Compound	Symmetry	Case	Functional	Remark	Calculated bandgap [eV]	lab value
ZnSe (zinc selenide)	-	+2% [001] uniaxial strain	LDA	-	1.04	unstrained ZnSe (F-43m): band gap = 2.8 eV (bulk)
tetragonal HfSiC₂	#115	(001) plane strained biaxially by +1%	r2SCAN	doubtful: the gap is so narrow that the bands may be crossed or inverted	0.06	-
rocksalt MgSe	-	+1.8% shear deformation between [110] and [001]	GW (G0W0 from PBE)	-	2.81	unstrained MgSe (zincblende, F-43m): band gap = 4.0 eV
2H-SiC	-	-	HSE06@PBE	-	3.20	band gap = 3.3 eV (2H, 298 K, indirect, approximate)
rocksalt SrSe	-	at a pressure of 2 GPa	GW (G0W0 from PBE)	-	3.34	SrSe (NaCl type, Fm-3m) at ambient pressure: band gap = 3.81 eV (single crystal, 2 K, indirect, X conduction band to Gamma valence band)
α-alane (AlH₃)	-	-	PBE	-	1.87	optical gap = 3.72 eV (powder, UV-vis diffuse reflectance absorption edge)
fluorite-type SrF₂	-	at a pressure of 12 GPa	GW (G0W0 from PBE)	-	10.86	-
rocksalt PbSe	-	-	HSE06@PBE	-	0.53	band gap = 0.28 eV (300 K)
zinc-blende SiGe	F-43m	-1.5% biaxial strain in the (001) plane	PBE0	-	1.57	Si0.5Ge0.5 (alloy, amorphous): optical gap = 1.45 eV (film, hydrogenated a-Si,Ge:H, about 50 at.% Ge, glow discharge, Tauc plot)
hexagonal LiI (lithium iodide)	#186	-	PBE0	-	6.15	LiI (P63mc): optical gap = 6.12 eV (film, exciton spectrum)
tetragonal LiBSiO₄	#82	-	HSE06@PBE	-	8.48	-
trigonal B₂NP	#156	(0001) plane strained biaxially by +0.75%	PBEsol	-	0.27	-